crystal, symmetry, experiment, theory, result
potassium tetrachloropalladate(II) (K2PdCl4), "P4/mmm, #123", "formation enthalpy -1110 kJ/mol (298.15 K, National Bureau of Standards selected thermochemical value)", r2SCAN+rVV10, formation energy -1.66 eV per atom
TaO(AsO4), "P212121, #19", -, r2SCAN, magnetic moment 0.00 μB per atom